DFT results

Calculations on orthorhombic ZnFr₂Te₂ (Ibam) with PET-MAD-S 1.6 (machine-learned potential) (remark: without LO-TO splitting) yield a top optical phonon of 181 cm⁻¹.
Calculations on orthorhombic HgCu₂GeS₂Te₂ (Fmm2) (cell parameters taken from Cu₂HgSnS₂Te₂) with HISS (remark: doubtful) yield a calculated smallest direct gap of 0.973 eV.
With PET-MAD-S 1.6 (machine-learned potential), we obtain for tetragonal Pb₄SSe₂Te (P4/mmm) (+1% equibiaxial strain in (001), other strain components zero) a lowest optical phonon at the zone centre (negative if imaginary) of -79.64 cm⁻¹.
Calculations on XA-type CoFe₂Si (under biaxial strain of +1.5% in the (001) plane) with SCAN+rVV10 yield a net moment of 1.26 μB per atom. Measurements on unstrained CoFe2Si (F-43m) find a saturation moment per atom of 1.3 μB (polycrystal, 1.8 K, SQUID magnetometry).
With PET-OMat-S (machine-learned potential), we obtain for orthorhombic AuRb₄Br₃ (Cmmm) an energy of formation of -1.47 eV per atom.
With r2SCAN meta-GGA, we obtain for tetragonal Ga₄NP₃ (P4̄m2) an energy of formation of -0.40 eV per atom.
With HSE06 hybrid DFT, we obtain for orthorhombic Cd₂BeS₂Se (Imm2) a calculated band gap of 2.29 eV.
With HSE06 hybrid DFT, we obtain for Cu3Sn4 (C2/m) (+2.25% shear strain between [100] and [010]) a calculated band gap of 0.00 eV.